compound & space group & case & measured & method & remark & volume [Å³ per atom] \\
\hline
hafnium germanate (HfGeO$_{4}$) & No. 65 & - & HfGeO4 (I41/a): volume 10.34 Å³/atom (diffraction) & MACE-MPA-0 (machine-learned potential) & - & 11.2 \\
Sc$_{6}$Bi$_{4}$SeS & No. 12 & - & - & HSE06 & - & 24.2 \\
C$_{2}$HgN$_{2}$S$_{2}$ & No. 14 & - & C2HgN2S2 (C2/m): volume 20.12 Å³/atom (diffraction) & BEEF-vdW & - & 22.8 \\
Ga$_{4}$PN$_{3}$ & No. 221 & - & - & r²SCAN+SOC & - & 11.4 \\
Hf$_{4}$PtPd intermetallic & No. 123 & +2.4% uniaxial strain along [001] & - & PET-OMAD-S (machine-learned potential) & - & 19.0 \\
Li$_{2}$AcAlSe$_{3}$S & No. 8 & - & - & SCAN0 & - & 22.9 \\
ordered Sn$_{0.5}$Si$_{2.5}$N$_{4}$ & No. 6 & - & - & PET-MAD-S 1.6 (machine-learned potential) & - & 11.3 \\
LaSnN (lanthanum tin nitride) & No. 129 & - & - & GAM & - & 26.2 \\
MgCdZn$_{2}$S$_{4}$ (magnesium cadmium zinc sulfide) & No. 82 & - & - & mBEEF & - & 22.0 \\
BaPtSi3 & I4mm & - & - & r²SCAN & - & 19.7 \\
dicobalt boride (Co$_{2}$B) & No. 140 & +1.6% biaxial strain in the (001) plane & unstrained Co2B (I4/mcm): volume 8.85 Å³/atom (diffraction) & GGA-PBEsol & - & 8.5 \\
Fe$_{3}$CoNi intermetallic & No. 63 & - & - & PET-OMat-S (machine-learned potential) & - & 11.4 \\
TlAgNa$_{2}$Br$_{6}$ & R3, rhombohedral & - & - & PET-OMat-S (machine-learned potential) & - & 30.9 \\
WRu2Li & Fm-3m & - & - & LDA & - & 13.0 \\
Sr$_{2}$CN$_{2}$F$_{2}$ & No. 164 & - & - & optB88-vdW & - & 16.9 \\
SnGe$_{5}$Se$_{5}$Te & No. 156 & at 1 GPa & - & HSE06 & - & 24.0 \\
GeSb$_{2}$Se$_{2}$Te$_{2}$ & No. 166 & -1% biaxial strain in the (10-10) plane & - & HSE06 & - & 26.6 \\
RuCuAl$_{2}$ intermetallic & No. 186 & - & - & r²SCAN & - & 14.3 \\
YRu intermetallic & No. 194 & - & - & MACE-MPA-0 (machine-learned potential) & - & 23.7 \\
Ni$_{5}$PtB$_{6}$ (nickel platinum boride) & No. 8 & - & - & GGA-PBEsol & - & 9.1 \\
bct elemental silicon & No. 139 & - & Si (Fd-3m): volume 20.02 Å³/atom (298 K, diffraction) & SCC-DFTB (tight binding) & - & 21.6 \\
InAl$_{3}$N$_{2}$As$_{2}$ & No. 156 & - & - & LDA & - & 16.9 \\
full-Heusler TiNi$_{2}$In & - & - & - & GGA-PBEsol & - & 13.8 \\
copper monoxide (CuO) & No. 131 & +1.5% biaxial strain in the (100) plane & unstrained CuO (C2/c): volume 9.85 Å³/atom (diffraction) & HSE06 & - & 11.0 \\
AlIn$_{3}$AsBi$_{3}$ & No. 25 & - & - & HSE06 & - & 33.9 \\
SnGe$_{3}$SeTe$_{3}$ & No. 6 & - & - & r²SCAN+rVV10 & - & 28.3 \\
A15 V$_{3}$Rh & - & - & volume 13.54 Å³/atom (diffraction) & PET-MAD-S 1.6 (machine-learned potential) & - & 13.4 \\
NSe2O & P-1 & at 2 GPa & - & PET-OMat-S+D3(BJ) (machine-learned potential) & - & 16.4 \\
In$_{2}$Sn intermetallic & No. 12 & - & - & HSE06 & doubtful: it relaxed to a cell whose proportions differ from the given one's by over 8% & 26.8 \\
HfTa3Si2 & Fmm2 & - & - & LDA & - & 16.0 \\
La$_{2}$Co$_{2}$PbSi (lanthanum cobalt lead silicide) & No. 99 & - & - & HSE06 & - & 23.9 \\
TiWAl intermetallic & No. 63 & - & - & HSE06 & - & 15.6 \\